Calculated properties

We ran HISS+SOC on OsSb4 (space group C2221) and found that its calculated lowest direct bandgap is 1.232 eV.
We ran GAM on Ca2P (space group Pnnm) and found that its E_form is -0.45 eV atom⁻¹.
We ran WC on Ta2WRu2 (space group I4mm) (remark: doubtful: it includes the strain energy of another functional's geometry) and found that its E_form is -0.07 eV atom⁻¹.
We ran GGA-PBEsol on GaInMgTe4 (space group I-4) and found that its elastic stiffness c13 is 21.51 GPa, its elastic stiffness c33 is 41.04 GPa, its elastic stiffness c44 is 20.63 GPa, its Voigt-Reuss-Hill Poisson ratio ν_VRH is 0.269, its longitudinal acoustic velocity (polycrystalline average) is 3.028 km/s and its transverse elastic wave velocity in the polycrystal is 1.702 km/s.
In experiments on unstrained BN (F-43m), the volume is 5.91 Å³/atom (diffraction). We ran PET-OMAD-S (machine-learned potential) on BN (space group F-43m) (+0.5% biaxial strain in the (111) plane) and found that its cell volume per atom is 5.9 A^3/atom.
When LaMgP2Pt2 (space group P-3m1) is calculated with r²SCAN, the lowest optical-branch frequency at the BZ center (negative for an imaginary mode) is 56.99 cm⁻¹.
We ran PET-OMat-S (machine-learned potential) on BaCd2 (space group P6/mmm) (remark: doubtful: it relaxed to a cell whose proportions differ from the given one's by over 8%) and found that its bulk modulus is 25 GPa.
We ran GFN1-xTB (tight binding) on Ag2CdI4 (space group P-42m) and found that its calculated band gap Eg is 2.44 eV.